Simulation summary

At the PBEsol level, BCo<sub>6</sub>Zr<sub>2</sub> in Fm-3m, #225 shows a magnetic moment of 0.26 μB/atom.
At the HSE03 level, Ag<sub>2</sub>Co<sub>2</sub>Ni in I4mm, #107 shows a magnetic moment of 0.93 μB/atom.
According to PBEsol, Fe<sub>3</sub>Ru<sub>5</sub> in P2/m, #10 has a magnetic moment of 0.00 μB/atom.
According to HSE06, Cu<sub>2</sub>S<sub>4</sub>VZn in I-4, #82 (cell parameters taken from Cu<sub>2</sub>ZnSnS<sub>4</sub>) has a magnetic moment of 0.12 μB/atom.
According to rVV10, VSn2S4Se2 in C2/m has a magnetic moment of 0.11 μB/atom.
According to optB86b-vdW, rocksalt SbU has a magnetic moment of 1.32 μB/atom.
At the r2SCAN level, Fe<sub>2</sub>Ni<sub>3</sub>Pt<sub>5</sub> in C2/m, #12 (+2% [010] uniaxial strain) shows a magnetic moment of 1.05 μB/atom.
According to r2SCAN+D3(BJ), VNi2Te6 in C2/m (at 1.5 GPa) has a magnetic moment of 0.21 μB/atom.
At the r2SCAN level, CoGaNi<sub>2</sub> in P4/mmm, #123 shows a magnetic moment of 0.55 μB/atom.
According to PBEsol, Al<sub>3</sub>Fe<sub>2</sub>Mn in Cmmm, #65 has a magnetic moment of 0.53 μB/atom.
According to PBEsol, MnWSe4 in P2/c has a magnetic moment of 0.26 μB/atom.
At the r2SCAN level, Ga<sub>4</sub>Mn<sub>2</sub>Sc in I4/mmm, #139 shows a magnetic moment of 0.81 μB/atom.
According to r2SCAN, FeLuNO in P4/mmm, #123 has a magnetic moment of 1.00 μB/atom.
At the PBEsol+SOC level, U3O8 in Cmmm (+2.25% biaxial strain in the (010) plane, other dimensions held) (remark: doubtful) shows a magnetic moment of 0.10 μB/atom.
According to PBEsol, CoRhSe<sub>4</sub>Ti in Cm, #8 has a magnetic moment of 0.06 μB/atom.
At the HISS level, Na<sub>2</sub>O<sub>3</sub>U in C2/m, #12 shows a magnetic moment of 0.33 μB/atom.
According to LDA, BaFeO<sub>6</sub>Sb in P312, #149 (FM) has a magnetic moment of 0.33 μB/atom.
According to r2SCAN, Co<sub>7</sub>Ni in P-6m2, #187 has a magnetic moment of 1.63 μB/atom.
At the PBEsol level, cubic CaCrO<sub>3</sub> (remark: not the ground state) shows a magnetic moment of 0.29 μB/atom.
According to HSE06, CrO<sub>6</sub>Pb<sub>2</sub>W in Fm-3m, #225 (-1.6% [110] uniaxial strain) has a magnetic moment of 0.20 μB/atom.
At the PBEsol level, AgCr<sub>2</sub>N in Pmmn, #59 (remark: not the ground state) shows a magnetic moment of 0.66 μB/atom.
At the r2SCAN level, NpS<sub>2</sub> in P4/nmm, #129 shows a magnetic moment of 1.26 μB/atom.
According to r2SCAN, C<sub>8</sub>Cr<sub>3</sub>Hf<sub>2</sub>Ta<sub>3</sub> in P2/m, #10 (+4.5% axial strain along [001] at fixed cross-section) has a magnetic moment of 0.44 μB/atom.
At the vdW-DF-C09 level, V2CrS4Se2 in P3m1 (+2.25% biaxial strain in the (0001) plane) shows a magnetic moment of 0.16 μB/atom.
According to r2SCAN, BaInNi<sub>4</sub>O<sub>7</sub> in F-43m, #216 (moments aligned ↑↑↓↓) has a magnetic moment of 0.00 μB/atom.
According to r2SCAN, Te<sub>6</sub>TiVZr in Cm, #8 (+1.6% biaxial strain in (001), no Poisson relaxation) has a magnetic moment of 0.20 μB/atom.
At the rMS-RPBEl level, Co<sub>2</sub>Fe<sub>4</sub>MnPt in I4/mmm, #139 shows a magnetic moment of 2.29 μB/atom.
At the SOGGA11 level, Sm₂Cu₂In in Cmmm, No. 65 (on the lattice of Sm2Ni2In) shows a magnetic moment of 2.31 μB/atom.
According to PBEsol+SOC, Hg<sub>2</sub>U in P6/mmm, #191 (under biaxial strain of +2.4% in the (0001) plane) has a magnetic moment of 1.01 μB/atom.
At the HSE06 level, CrO<sub>2</sub>Sr in P4/mmm, #123 (under biaxial strain of -1% in the (100) plane) shows a magnetic moment of 0.00 μB/atom.
According to PBEsol, CoGaU in P-62m, #189 has a magnetic moment of 0.35 μB/atom. When it is measured, the saturation moment per atom is 0.1867 μB (1.8 K, spontaneous magnetisation along c).
At the GAM level, MnWCo3 in Cc (on the lattice of TaWCo3) shows a magnetic moment of 1.26 μB/atom.